Calculated properties

We ran r2SCAN+U on cubic perovskite calcium manganite and found that its average volume per atom is 10.4 Å3/atom. We ran r²SCAN on Na2HgS2 [I4/mmm] and found that its calculated min. direct gap is 3.34 eV. We ran PBE on CoZn [Pm-3m, No. 221] and found that its mass density is 8.65 g/cm3, its energy above the convex hull of competing phases is 98 meV atom⁻¹, its cohesive energy (E_coh) is 3.02 eV/atom and its Fermi-level density of states is 1.75 per eV per atom. When Co3FePrSi4 [I4/mmm, No. 139] is calculated with r²SCAN (remark: 4f moments left out), the maximum atomic magnetic moment μ_max is 0.70 μB, the saturation magnetisation μ_0M_s is 0.12 T, the Fermi-level spin polarization magnitude is 33 % and the magnetic energy difference ΔE = E_other − EFM (lowest-energy other order) is 4.3 meV per magnetic atom. When F6FeLiMn [R3, No. 146] is calculated with r2SCAN+U, the maximum atomic magnetic moment μ_max is 4.22 μB, the saturation magnetisation μ_0M_s is 0.00 T and the magnetic energy difference ΔE = E_other − EFM (lowest-energy other order) is -91 meV per magnetic atom. When Y2NbBe4S [R-3m] is calculated with r²SCAN, the formation energy is -0.73 eV/atom. We ran HSE06+D3 on (C2H8N)2(Br2)Br2 [C2/m, No. 12] and found that its average volume per atom is 11.9 Å3/atom. When AuCl2K [I4/mcm, No. 140] is calculated with HSE06, the calculated min. direct gap is 4.32 eV. We ran HSE06 on silver aluminium sulfide [P3m1, No. 156] and found that its average volume per atom is 18.4 Å3/atom. In the lab, it shows a volume of 18.14 Å³/atom (diffraction). We ran r²SCAN on IrScSi2 [Pnma, No. 62] and found that its mass density is 8.00 g/cm3, its energy above the convex hull of competing phases is 6 meV atom⁻¹, its cohesive energy (E_coh) is 6.06 eV/atom and its Fermi-level density of states is 0.15 per eV per atom. When AuLaSn [Pnma, No. 62] is calculated with r²SCAN, the mass density is 9.73 g/cm3, the energy above the convex hull of competing phases is 29 meV atom⁻¹, the cohesive energy (E_coh) is 4.47 eV/atom and the Fermi-level density of states is 0.34 per eV per atom. When calcium hexafluoroplumbate [Fm-3m, No. 225] is calculated with r2SCAN0, the magnetic moment per atom is 0.00 μ_B/atom. When LuNbO6Ra2 [P63mc, No. 186] is calculated with r²SCAN, the mass density is 8.24 g/cm3, the energy above the convex hull of competing phases is 88 meV atom⁻¹ and the cohesive energy (E_coh) is 6.32 eV/atom. When B3Be [Ima2, No. 46] is calculated with r²SCAN, the mass density is 2.06 g/cm3, the energy above the convex hull of competing phases is 269 meV atom⁻¹, the cohesive energy (E_coh) is 5.42 eV/atom and the Fermi-level density of states is 0.12 per eV per atom. When BiO2Rb [C2/c, No. 15] is calculated with r2SCAN+rVV10, the shear modulus G is 17 GPa and the Young's modulus of elasticity is 44 GPa. When molybdenum(II) chloride [P-1, No. 2] is calculated with r2SCAN+U+rVV10, the calculated min. direct gap is 3.12 eV.